Computed values

A15 PtMo3 (Pm-3n, #223), external pressure of 20 GPa by LAK -> atomic volume 15.0 Å³ per atom; vs experiment: PtMo3 (Pm-3n) at ambient pressure: volume = 15.50 Å³/atom (diffraction)
Ti2S3Te (P3m1, #156) by LDA -> enthalpy of formation -1.29 eV per atom
NiPtTe10 (C2/m), -1% biaxial strain in the (001) plane by PBEsol+DMFT -> calculated energy band gap 0.00 eV
ullmannite-type BiIrS, [001] axis strained uniaxially by -3.6% by r2SCAN+D3(BJ)+SOC -> E(ε) − E(0) 20.73 meV per atom, uniaxial stress (+ tensile, − compressive) -9.588 GPa